Computed values

We ran vdW-DF3-opt1 on Ag1 Pt1 Ti4 (P4/mmm) and found that its volume is 16 Å³ per atom. We ran DFT (r2SCAN) on ThSeF2 (Pmmn) (remark: without LO-TO splitting) and found that its highest zone-center phonon is 400 cm⁻¹. When Bi2 In1 Sb1 Te6 (Cm) is calculated with HSE06+D3(BJ) (remark: doubtful: it includes the strain energy of another functional's geometry), the formation energy is -0.2 eV per atom. When Hf1 Pt4 Sb4 Ti2 (I-42m) is calculated with DFT (LDA) (remark: doubtful: it includes the strain energy of another functional's geometry), the formation energy is -0.8 eV per atom. We ran evGW@r2SCAN on Al2 Ga2 In1 Sb5 (Cm) and found that its calculated smallest direct gap is 1.358 eV. When Hf3 N4 (C2/m) (-2.25% biaxial strain in the (001) plane) is calculated with DFT (LDA), the calculated band gap is 0.7 eV. Experiment gives unstrained Hf3 N4 (I-43d) a band gap of 2.05 eV (soft X-ray absorption and emission spectroscopy). We ran HSE06+BSE on Cl6 Hf1 Li2 (P-31m) and found that its binding energy of the lowest direct exciton is 1.992 eV, its energy of the lowest bright exciton is 3.919 eV and its refractive index at 589 nm with excitons is 1.906. We ran HISS on Heusler TiCu2Al (-0.8% biaxial strain in the (001) plane) and found that its density of states within about 0.2 eV of the Fermi level is 0.312 states/eV per atom, its mean Fermi velocity is 6.909 10⁵ m/s, its energy relative to the unstrained cell is 0.839 meV/atom and its mean in-plane stress, positive in tension is -1.124 GPa. We ran DFT-PBEsol on Ba1 Ir1 O6 Rh1 (P312) and found that its lowest optical phonon at the zone centre (negative if imaginary) is 84.93 cm⁻¹. We ran DFT (r2SCAN) on Bi1 Cs1 I6 Pb1 (P312) (remark: without LO-TO splitting) and found that its highest zone-center phonon is 120 cm⁻¹. We ran DFT (r2SCAN) on Ag2HgBr2I2 (P1) (+1.5% biaxial strain in the (010) plane) and found that its volume is 35 Å³ per atom. When Ag1 Au1 La1 Pt1 (R3m) is calculated with PET-MAD-S 1.6 (machine-learned potential), the formation energy is -0.7 eV per atom. When Au1 Cu1 Mg1 Ti1 (F-43m) is calculated with DFT (r2SCAN), the volume is 16 Å³ per atom. We ran GW (G0W0 from HSE06) on Ag1 Al2 Cu1 Te4 (I-4) (+3% biaxial strain in the (100) plane) and found that its calculated band gap is 2.1 eV. When HgTl2ClF (I-4m2) is calculated with DFT-PBEsol, the volume is 29 Å³ per atom. When Pt2 Ru1 Sc3 (P4/mmm) is calculated with DFT-PBEsol, the density of states within about 0.4 eV of the Fermi level is 0.427 states/eV per atom.